Simulation summary

C12H4F4Cl2Se2 in P-1 (-0.5% uniaxial strain along [010]) was studied in rVV10, where its calculated band gap equals 1.45 eV. Within EAM (force field), Ta<sub>2</sub>W<sub>3</sub>Mo<sub>2</sub> in R-3m (under biaxial strain of +2% in the (0001) plane) is found to have a strain-induced change in total energy of 18.09 meV/atom and an average of the two in-plane principal stresses (tension taken as positive) of 8.724 GPa. Within DFT-LDA, SnGe<sub>2</sub>Se<sub>3</sub> in P2<sub>1</sub>/m (remark: doubtful: it includes the strain energy of another functional's geometry) is found to have a ΔH<sub>f</sub> of -0.25 eV per atom. Within DFT (PBEsol), TaP in I4<sub>1</sub>md ([001] axis strained uniaxially by +1%) is found to have a cell volume per atom of 15.5 A^3/atom. Sr<sub>2</sub>AgCuS<sub>2</sub>F<sub>2</sub> in P-4m2 was studied in r2SCAN meta-GGA, where its electron band mass equals 0.37 mₑ. Within r2SCAN+rVV10, Ti<sub>2</sub>ZrSe<sub>5</sub>Te in P3m1 (biaxially strained by +3% in the (0001) plane, cell otherwise fixed) is found to have a strain-induced change in total energy of 16.45 meV/atom and an average of the two in-plane principal stresses (tension taken as positive) of 3.638 GPa. Hf<sub>4</sub>GaS<sub>8</sub> in F-43m was studied in DFT-LDA, where its electronic density of states near the Fermi level (within about 0.4 eV) equals 0.398 states/eV per atom. TiRuBr6 in P-31m (+0.5% biaxial strain in the (0001) plane) was studied in rev-vdW-DF2, where its cell volume per atom equals 27.3 A^3/atom. Pb2SSe in P4/mmm was studied in DFT (PBEsol), where its calculated band gap equals 0.00 eV. As measured, PbS0.5Se0.5 (alloy, Fm-3m) has a band gap of 0.33 eV (300 K). Within DFT (PBEsol), Nb<sub>3</sub>P<sub>4</sub> in Immm (remark: without LO-TO splitting) is found to have a highest Γ-point phonon frequency of 686 cm-1. CoGaGe in P4/nmm (under biaxial strain of +1.2% in the (001) plane) was studied in DFT (PBEsol), where its electronic density of states near the Fermi level (within about 0.2 eV) equals 0.411 states/eV per atom, its spin polarization ratio near the Fermi energy equals 14.70 %, its largest atomic spin magnetic moment equals 0.536 μB, its magnetocrystalline anisotropy energy (positive for an easy axis) equals 0.023 meV/atom, its uniaxial magnetocrystalline anisotropy constant K<sub>u</sub> (positive for easy axis) equals 0.261 MJ/m³ and its orbital moment of the most magnetic element equals 0.030 μB. Within DFT-LDA, BiAsSb<sub>2</sub>S<sub>3</sub>Te<sub>3</sub> in Pm (lattice parameters set to ScBiSb<sub>2</sub>S<sub>3</sub>Te<sub>3</sub> values) is found to have a calculated band gap of 0.00 eV.